Simulation summary

Within SevenNet-0+D3(BJ) (machine-learned potential), AuKO₂ [C2/m] is found to have an enthalpy of formation of -0.84 eV atom⁻¹.
SnMoS₂Se₂ [Pm] was studied in DFT-r2SCAN (remark: doubtful: it includes the strain energy of another functional's geometry), where its enthalpy of formation equals -0.45 eV atom⁻¹.
Pd2In3 [P-3m1] was studied in optB86b-vdW, where its N(E) within ~0.2 eV of EF equals 0.311 states/eV per atom.
NaAgF2 [P21/m] (-1% uniaxial strain along [100]) was studied in DFT-PBEsol (remark: doubtful), where its average high-frequency dielectric constant equals 3.381 and its long-wavelength refractive index n∞ averaged over polarisation directions equals 1.839.
AlBN₂ [R3m] (at 1.5 GPa) was studied in PET-OMat-S (machine-learned potential), where its direction-averaged lattice contribution to the thermal conductivity at 300 K equals 26.38 W m-1 K-1, its lattice thermal conductivity perpendicular to the c axis at 300 K equals 20.99 W m-1 K-1, its c-axis lattice thermal conductivity at 300 K equals 37.17 W m-1 K-1 and its Tr(κL)/3 at 300 K with zero isotopic mass variance equals 26.64 W m-1 K-1.
HgZnAu₂Cs₂Te₄ [C222] was studied in GW (G0W0 from PBE), where its calculated band gap Eg equals 1.81 eV.
chalcopyrite AlAgSe₂ [I-42d] was studied in DFT-r2SCAN, where its density equals 4.938 g/cm³, its mean nearest-neighbour distance equals 2.464 Å, its lattice parameter a equals 6.003 Å, its c-axis length equals 10.93 Å and its mean interatomic distance between selenium and its 4 nearest neighbouring atoms equals 2.531 Å. When it is measured, the density is 5.07 g/cm³ (chalcopyrite, X-ray) and a = 5.968 Å.
Nb₄N₅ [I4/m] (+0.75% uniaxial strain along [100]) was studied in HSEsol, where its atomic volume equals 10.9 Å³ per atom. When unstrained Nb4N5 (I4/m) is measured, the volume is 11.28 Å³/atom (diffraction).
Within DFT-r2SCAN, ordered Ge₀.₅Si₀.₅C [P-4m2] (+2.4% biaxial strain in the (001) plane, other dimensions held) is found to have a strain-induced change in total energy of 18.84 meV atom⁻¹ and a mean in-plane normal stress in the tension-positive convention of 10.90 GPa.
MoInO₄F [C2/m] (+3% uniaxial strain along [001]) was studied in DFT-PBEsol, where its static dielectric constant κ equals 6.1.
Sn₃TiS₆Te₂ [P3m1] was studied in optPBE-vdW, where its N(E) within ~0.4 eV of EF equals 0.339 states/eV per atom.
Cd7HgTe8 [P3m1] was studied in DFT-PBEsol, where its calculated direct gap Eg,dir equals 0.339 eV.
Within DFT-r2SCAN, Hg₂Cd₂SeS₂Te [Pm] (remark: without LO-TO splitting) is found to have a highest Γ-point phonon frequency of 259 cm-1.
V₃Ta₂TiN₆ [P3m1] was studied in DFT-PBEsol (remark: without LO-TO splitting), where its highest Γ-point phonon frequency equals 663 cm-1.
ScLa2Zn3 [P4/mmm] was studied in PET-MAD-S 1.6 (machine-learned potential) (remark: without LO-TO splitting), where its highest Γ-point phonon frequency equals 184 cm-1.
SrBi2S6 [P-31m] (+2% uniaxial strain along [1-100], other dimensions held) was studied in DFT-HSE06, where its calculated band gap Eg equals 0.67 eV.